* Mn2B (I4/mcm), -1% biaxial strain in the (100) plane: MACE-MPA-0 (machine-learned potential) (remark: without LO-TO splitting) top zone-centre optical mode 431 cm-1
* As3P (No. 2): r2SCAN+D3(BJ) cell volume per atom 22 Å³/atom
* Sb2S2Se (R-3m), at 4.5 GPa: HSE12 theoretical bandgap energy 0.6 eV; vs experimental value: Sb2S2Se (alloy, Pnma): band gap = 1.42 eV (film, optical transmission)
* AlCuHg2Te4 (No. 121): PBEsol (remark: without LO-TO splitting) top zone-centre optical mode 290 cm-1